First-principles data

## Te2O3F2 (P-1)
r²SCAN+rVV10 results
calculated band gap: 3.82 eV

## CdTe2 (Pa-3)
hybrid DFT (HSE06) results
calculated band gap: 1.06 eV
measured: CdTe2 (Pa-3): band gap = 1.08 eV (film, indirect gap)

## Mg2MnWO6 (Pc)
r²SCAN+U results
calculated band gap: 2.66 eV

## LaY3S6 (P21/m)
hybrid DFT (HSE06) results
calculated band gap: 1.86 eV